Computed values

crystal, symmetry, system, functional, remark, volume per atom [A^3/atom], experimental value
Cu2SSe, P-6m2, at 4 GPa, DFT-r2SCAN, -, 15.2, -
CdAuDy6, No. 200, pressure: 6 GPa, DFT-PBE, -, 25.1, -
Mg6S2Se3Te, No. 156, -, DFT-PBEsol, -, 26.0, -
InAuCs2Br6, No. 139, -, optB88-vdW, -, 35.2, -
V3SnAg2O8, No. 9, -, PBE+U, -, 12.4, -
ordered Ge0.5Si0.5N, No. 160, -, DFT (LDA), -, 12.9, -
Fe5Mo3, Im-3m, +1.2% biaxial strain in the (111) plane, SevenNet-l3i5 (machine-learned potential), -, 12.8, -
Be3Cd3SSe5, No. 156, -, DFT-PBE, -, 22.6, -
ordered HgSe0.4Te0.6, No. 160, "biaxial ε_∥ = +3%, (001) plane", DFT-r2SCAN, -, 34.2, -
GeSiO4, C2, +3% biaxial strain in the (010) plane, DFT-PBE, -, 17.1, -
SnGe5Si2, R3m, -, DFT (LDA), -, 22.5, -
La2Y2Si3, P-6m2, at 1.5 GPa, DFT-r2SCAN, -, 30.8, -
AlPt2, No. 194, -, DFT-r2SCAN, -, 14.7, -
CrMoSr2O6, No. 123, "biaxial ε_∥ = -1%, (001) plane", DFT (LDA), not the ground state, 11.3, -
Ge3SeTe2, No. 12, pressure: 4 GPa, PET-OMat-S (machine-learned potential), -, 23.9, -
ordered BaHf0.5Zr0.25Ti0.25O3, No. 107, -, PET-OMAD-S (machine-learned potential), doubtful, 13.9, -
MoW2N3, P-62c, -1% biaxial strain in the (11-20) plane, DFT-PBEsol, -, 9.9, -
Pt2ZrTaTe8, No. 10, -, PET-MAD-S 1.6 (machine-learned potential), doubtful: it relaxed to a cell whose proportions differ from the given one's by over 8%, 29.2, -
NiLuP, No. 216, -, DFT-PBE, -, 16.9, -
MgZnO2, R-3m, -0.5% biaxial strain in the (0001) plane, DFT-PBE, -, 9.9, -
LiPS3, C2/m, -, DFT-PBE, -, 22.0, volume 20.67 Å³/atom (diffraction)
hexagonal boron nitride, -, "biaxial ε_∥ = +2%, (0001) plane", rVV10, -, 9.6, unstrained BN (P63/mmc): volume 9.04 Å³/atom (diffraction)
ordered Si0.5Ge0.25Sn0.25, No. 115, uniaxial strain ε = -0.8% along [110], DFT-PBE, -, 24.7, -
cubic BAs, F-43m, -, MS2, -, 13.6, volume 13.63 Å³/atom (diffraction)
YSc2GaN4, I-4m2, -, DFT-PBEsol, -, 11.7, -
Cu9CoBaSi4, No. 12, -, DFT-PBE, -, 14.6, -
Al8Cd2PtNi, No. 10, -, MACE-MPA-0 (machine-learned potential), -, 18.6, -
ordered HfSn0.5Si0.5O4, No. 119, "biaxial ε_∥ = +2%, (100) plane", DFT-PBE, -, 12.4, -
Ga6Mn2Zr3, No. 59, -, DFT-PBE, -, 16.8, -
delafossite PdCoO2, R-3m, at 12 GPa, PET-OMat-S (machine-learned potential), -, 9.9, -
In3AsSb2, No. 139, "biaxial ε_∥ = -1.5%, (001) plane", SevenNet-0 (machine-learned potential), -, 26.7, -
CaCu5-type LaNi5, P6/mmm, -, DFT-PBEsol, -, 13.7, volume 14.46 Å³/atom (diffraction)